First-principles data

Crystal; Space group; Case; Functional; Remark; Result; observed
RbCdCl3; Pnma; -; r2SCAN+rVV10; -; "volumetric mass density 3.80 g/cm3; E_hull (compound itself excluded from the hull) -26 meV atom⁻¹; crystal binding energy relative to isolated atoms 3.03 eV/atom"; -
Rb3TaO4; I-42m; -; HSE06; -; computed energy band gap 4.84 eV; -
Na7Sr8CaMn8H48; F222; -; r2SCAN; -; average volume per atom 11.2 Å³/atom; -
F6 Ni2 Rb1; #227; -; r2SCAN; -; "maximum local moment m_max 1.34 Bohr magnetons; magnetic polarization J 0.28 T; magnitude of the spin polarization at the Fermi level 100 %; E(lowest non-FM order) − E(FM) 40 meV per magnetic atom"; -
Ca4MgO5; I4; (130) surface; r2SCAN; -; surface energy σ 0.78 J/m2; -
C4 Hf5 Ta1; #12; -; r2SCAN; -; "volumetric mass density 12.90 g/cm3; E_hull (compound itself excluded from the hull) 102 meV atom⁻¹; crystal binding energy relative to isolated atoms 7.84 eV/atom; total density of states (TDOS) at E_F 0.50 per eV per atom"; -
Pt3 Sb4 Zr3; #220; aluminum on the zirconium site; a hydrogen-like model (on r2SCAN's band mass); a hydrogen-like estimate; "defect acceptor level above the valence band edge 0.01 eV; depth of the deepest CTL from the closest band edge 0.01 eV"; -
dolomite-type MgSn(BO3)2; -; -; r2SCAN+U; -; magnetization M 0.00 μB/atom; -
Mo2Pd3; C2/m; (40-1) surface; r2SCAN; -; work function Φ 4.78 eV; -
Cu1 Sc1 Se2; #12; (001) slab; r2SCAN+rVV10; -; ionization potential 4.85 eV; -
δ-Sb2Te; -; -; vdW-DF-cx; -; "volumetric mass density 6.61 g/cm3; E_hull (compound itself excluded from the hull) 6 meV atom⁻¹; total density of states (TDOS) at E_F 0.06 per eV per atom"; -
Au3SnBi2; Cmcm; -; HSE06 with spin-orbit coupling; -; computed energy band gap 0.00 eV; -
Ag1 Cu9; #47; -; r2SCAN; -; "r2SCAN-calculated adsorption energy E_ads for H2O -0.49 eV; r2SCAN-calculated adsorption energy E_ads for NH3 -0.75 eV; H2O adsorption energy minus NH3 adsorption energy with the r2SCAN meta-GGA functional 0.257 eV"; -
Ge3 Te4; #19; -; r2SCAN+rVV10; -; "volumetric mass density 5.63 g/cm3; E_hull (compound itself excluded from the hull) 72 meV atom⁻¹; crystal binding energy relative to isolated atoms 3.16 eV/atom"; -
As4 Be1 Cd1 Si2; #82; (100) slab; HSE06, as a correction to r2SCAN; -; "HSE06 ionization potential 5.34 eV; electron affinity χ calculated with HSE06 3.54 eV"; -
O5 Ti1 W1; #15; -; HSE06; -; computed energy band gap 3.96 eV; -
luzonite-type Ga3AlAs4; -; -; HSE06; -; computed energy band gap 1.75 eV; Ga0.75Al0.25As (alloy, F-43m): band gap = 1.81 eV (film, 300 K, direct, reflectivity)
Mg32 Rh31 Si32 Ti1; #8; -; r2SCAN; -; average volume per atom 15.4 Å³/atom; -
Se1 Te3 Zn4; #215; (110) slab; r2SCAN+rVV10; -; surface energy σ 0.44 J/m2; -
Ti3PtC; Cmcm; -; r2SCAN; -; formation energy per atom -0.90 eV/atom; -
Bi4 Se3 Te3; #160; cadmium interstitial; a hydrogen-like model (on r2SCAN+rVV10's band mass); a hydrogen-like estimate; "donor level below the CBM 0.00 eV; depth of the deepest CTL from the closest band edge 0.00 eV"; -
Pd1 S1 Se1; #19; -; HSE06; -; "computed minimum direct energy gap 1.55 eV; computed band gap including spin-orbit coupling 0.83 eV"; "Pd1 S1 Se1 (PdS2 type): band gap = 0.65 eV; Pd1 S1 Se1 (alloy, Pbca): band gap = 0.65 eV"
LaY4Ag5; P4/mmm; -; r2SCAN; -; magnetization M 0.00 μB/atom; -
Heusler Ni2NbGa; #225; (110) slab, no spin; r2SCAN+rVV10; -; work function Φ 4.45 eV; -
γ-indium sesquiselenide; #169; (10-11) slab; r2SCAN; -; surface energy σ 0.35 J/m2; -
C3 Nd2 W2; #12; -; r2SCAN; -; "volumetric mass density 10.32 g/cm3; E_hull (compound itself excluded from the hull) -18 meV atom⁻¹; total density of states (TDOS) at E_F 0.27 per eV per atom"; -
Ni8Si; I4/mmm; -; r2SCAN; -; "rms electron velocity at the Fermi level 3.83 10⁵ m/s; Drude plasma frequency for E ∥ a 5.35 eV; plasma frequency along the b axis 5.35 eV; unscreened plasma frequency along c 5.43 eV"; -
Al2 B1 La1 Ru2; #123; -; r2SCAN; -; "volumetric mass density 6.68 g/cm3; E_hull (compound itself excluded from the hull) -29 meV atom⁻¹; crystal binding energy relative to isolated atoms 5.67 eV/atom; total density of states (TDOS) at E_F 0.32 per eV per atom"; -
Ag2 C2 O6 Zn1; #148; -; r2SCAN+rVV10; -; computed energy band gap 1.84 eV; -
O20 Sn7 Ti3; #65; -; DD-r2SCANH with spin-orbit coupling; -; computed energy band gap 4.47 eV; -
Ag26 F27 Hg1; #225; -; HSE06; -; computed energy band gap 0.00 eV; -
Lu2 O5 Zr1; #63; -; r2SCAN+U ΔSCF, scaled to measurement; -; predicted lowest Ce³⁺ 4f → 5d excitation energy 3.06 eV; -